Calculated properties

Mo3W2Ta3 (space group Imm2), +0.5% biaxial strain in the (010) plane by PET-MAD-S 1.6 (machine-learned potential) → volume 17 Å³ per atom
Ti2PbBaO6 (space group Amm2) by MACE-MPA-0 (machine-learned potential) → volume 13 Å³ per atom
Cu6MnCr (space group P4/mmm) by GGA-PBEsol (remark: not the ground state) → volume 12 Å³ per atom
CsIO3 (caesium iodate) (space group R3m), -0.8% biaxial strain in the (0001) plane by GGA-PBEsol → volume 19 Å³ per atom; vs experimental value: unstrained CsIO3 (R3m): volume 20.37 Å³/atom (296 K, diffraction)
Ga4Al3InAs6Bi2 (space group Cm) by GFN1-xTB (tight binding) → volume 26 Å³ per atom
La2Pt3Zn3 (space group Amm2) by optB88-vdW → volume 20 Å³ per atom
K2HgSiTe4 (space group I-42m), +0.75% uniaxial strain along [001] by PET-MAD-S 1.6 (machine-learned potential) → volume 34 Å³ per atom
Co4Fe8SiGe3 (space group P-43m) by r²SCAN → volume 11 Å³ per atom
IrMoNb2 (space group Fm-3m) by HSE → volume 16 Å³ per atom
Kr (krypton) (space group P6_3/mmc) by rev-vdW-DF2 (remark: doubtful: two programs disagree under rev-vdW-DF2) → volume 46 Å³ per atom
Cd3Hg2Te5 (space group R3m), +1% biaxial strain in the (11-20) plane by SOGGA → volume 34 Å³ per atom
ZnMo8 (space group I4/mmm) by GGA-PBEsol → volume 15 Å³ per atom